The Al(Ni) defect in epsilon-FeSi-type nickel monosilicide (25% Al substitution) was studied in PBE, where its electronic density of states near the Fermi level (within about 0.4 eV) equals 0.410 states/eV per atom.
Within MACE-MPA-0 (machine-learned potential), Y₂ScAlO₆ (yttrium scandium aluminum oxide) [R3] is found to have a vt (polycrystal) of 3.954 km s⁻¹ and an elastic Debye temperature θD of 568.4 K.
Within PBE, the (11-20) surface of LiAlS2 [P3m1] (7.5 Å film) (remark: doubtful: it includes the strain energy of another functional's geometry) is found to have a surface energy σ of 0.28 J/m².
A neutral S interstitial in NaLi3S2 [Fd-3m] (24-atom cell) was studied in revTPSS, where its total magnetization of the cell equals 2 μ_B and its maximum local spin moment equals 0.363 μ_B.
MnGe (manganese monogermanide) [P2₁3] was studied in PBE, where its volume per atom equals 13.5 A^3/atom.
Al4BSbAs4 [Imm2] was studied in PBEsol, where its mean nearest-neighbour distance of As equals 2.273 angstrom.
NaSr3IrO6 [R-3c] was studied in PBEsol, where its ρ_calc equals 6.277 g/cm^3, its average nearest-neighbor distance ⟨dNN⟩ equals 2.166 angstrom, its lattice parameter a equals 9.558 angstrom, its length of lattice vector c equals 11.52 angstrom and its average distance from Na to its 6 nearest neighbors equals 2.366 angstrom. In experiments on it, a = 9.636, c = 11.556 Å (diffraction).
Within HSE06@PBE, the Vac(Te)× defect (site 5 of 5) in a sheet of Bi₃SbSeTe₅ (20-atom supercell) (remark: doubtful) is found to have an ionization potential of 5.10 eV.
NaCuHgI4 [P222] was studied in PBE, where its hole effective mass (harmonic mean over directions) equals 0.970 mₑ.
Within r2SCAN, the beta-sodium tetrahydroborate (001) surface [P4₂/nmc] (d_slab = 8.7 Å) is found to have a CBM depth below vacuum of 0.53 eV.
The Vac(As)× defect in AlAs (aluminium arsenide) (supercell of 54 atoms, under arsenic-rich conditions) was studied in PBEsol (remark: doubtful: it includes the strain energy of another functional's geometry), where its formation energy E_f equals 3.93 eV.
Pb4Te3S [Pm-3m] was studied in PBE (remark: doubtful: the cell and its end members may not have kept one structure), where its energy of mixing ΔE_mix (reference states: PbS and PbTe, both in space group Fm3̄m) equals 58.37 meV atom⁻¹.
Within PW91+U, a neutral Zn vacancy (site 2 of 2) in CdZnS2 [P3m1] (32-atom cell) (remark: doubtful: the moment doesn't fit the electron count, so bands are partly filled on this k-mesh) is found to have a total magnetization of the cell of 1.561 μ_B and a maximum local spin moment of 0.192 μ_B.
A (101̄0) slab of cadmoselite (cadmium(II) selenide) (d_slab = 11.4 Å) was studied in HSE06, where its ionization potential equals 6.25 eV. As measured, CdSe (P63mc) has an ionisation energy of 6.62 eV (photoemission).
The Zr(Hf) defect (4-fold site) in Hf₃Ge₂ (hafnium germanide) [P4/mbm] (16.7% Zr substitution) was studied in MS2, where its electronic density of states near the Fermi level (within about 0.4 eV) equals 0.638 states/eV per atom.
The (010) surface of Sn2Si3CGe4 [Cm] (5.8 Å film) was studied in PW91, where its calculated VBM–CBM gap equals 0.00 eV.